First-principles data

[r2SCAN+rVV10] tetragonal RaBiO2I [I41/amd]: volume = 26 Å³/atom
[r2SCAN+U] rhombohedral Ba3Fe4MoO12 [R3]: formation energy = -2.2 eV/atom
[r2SCAN+rVV10] tetragonal Cs2Ag2CrS4 [P42/mcm] (remark: the magnetic order is undecided): magnetic moment = 0.2 μB/atom
[r2SCAN meta-GGA] hexagonal EuZnIn [P63/mmc]: largest atomic moment = 6.86 μB, magnetisation = 1.10 T, size of the spin polarisation at Fermi level = 48 %, lead of parallel spins over the best other order = 6 meV per magnetic atom [expt.: EuZnIn (alloy, Imma): saturation moment per atom 2.333 μB (in a saturating field, 5 K, magnetisation)]
[r2SCAN meta-GGA] rhombohedral U2BN [R-3m]: density = 14.59 g/cm³, cohesive energy = 6.23 eV/atom, states at Fermi level = 0.876 per eV per atom
[DFT (PBE)] SmRh2In [Fm-3m]: volume = 19 Å³/atom
[r2SCAN meta-GGA] orthorhombic Cs2Te [Cmcm]: density = 3.58 g/cm³, cohesive energy = 2.37 eV/atom [expt.: Cs2Te (Pnma): density 4.3 g/cm³ (pycnometric)]
[r2SCAN meta-GGA] cubic Zr6Co23 [Fm-3m]: magnetic moment = 1.1 μB/atom